Calculated properties

We ran hybrid DFT (HSE06) on a 2D sheet of MoW2S3Te3 and found that its calculated band gap is 1.6 eV.

We ran HSE06@PBE on the (100) surface of BaCdSbF (space group P4/nmm) (9.3 Å film) and found that its calculated band gap is 1.3 eV.

When a 2D sheet of CaBiS2F (space group P4/nmm) (1 layer) is calculated with HSE03, the calculated band gap is 1.1 eV.

We ran DFT-PBEsol on the (110) surface of Ga3AsSb2 (space group Cmc21) (4.1 Å film) and found that its calculated band gap is 1.5 eV.

When a (10-11)-oriented surface of calcium magnesium antimonide CaMg2Sb2 (space group P-3m1) (10.6 Å film) is calculated with DFT-PBEsol, the calculated band gap is 0.9 eV.

When a (110)-oriented surface of gallium antimonide GaSb (17.1 Å film) is calculated with HSE06@PBE, the calculated band gap is 1.0 eV. In experiments on bulk GaSb (cubic, F-43m), the band gap is 0.7 eV (300 K).

We ran DFT-PBE on a (11-20)-oriented surface of InAlPSb (space group P3m1) (6.4 Å film) and found that its calculated band gap is 0.4 eV.

When InGaB2N4 (space group I-4) is calculated with hybrid DFT (HSE06), the calculated band gap is 4.0 eV.

We ran DFT-PBEsol on the (010) surface of Ti2BC (space group P21/m) (9.1 Å film) and found that its calculated band gap is 0.0 eV.

We ran DFT-PBEsol on the (001) surface of VO2 (space group Pnma) (12.6 Å film) and found that its calculated band gap is 0.0 eV. Experimentally, bulk VO2 (monoclinic M1, P21/c) has an optical gap of 0.6 eV.

When the (110) surface of RuGe (space group Pm-3m) (8.5 Å film) is calculated with DFT (r2SCAN), the calculated band gap is 0.0 eV. Measurements on bulk RuGe (B20 cubic, P213) find a band gap of 0.15 eV (ceramic, electrical resistivity).

When a 2D sheet of PbGeCTe (space group P3m1) (2 layers) is calculated with DFT (LDA), the calculated band gap is 0.0 eV.